Calculated properties

Experimentally, unstrained K2PdC2 (P-3m1) has a smallest direct gap of 2.55 eV (powder, diffuse reflectance). With AM05, we obtain for K2PdC2 (space group P-3m1) (+1.5% uniaxial strain along [0001]) a computed Eg^dir of 1.517 eV.

With PBEsol, we obtain for ZnCdTe2 (space group P-4m2) a Hill-averaged shear modulus GH of 18.04 GPa, a polycrystalline Young's modulus (Hill) of 47.89 GPa, a largest normal-mode wavenumber at the simulation cell's Brillouin-zone center of 174.4 cm⁻¹, a mixing energy relative to CdTe and ZnTe in the F4̄3m structure of 10.81 meV per atom, a Poisson's ratio (Hill) of 0.327 and a vL (polycrystal) of 3.483 km s⁻¹.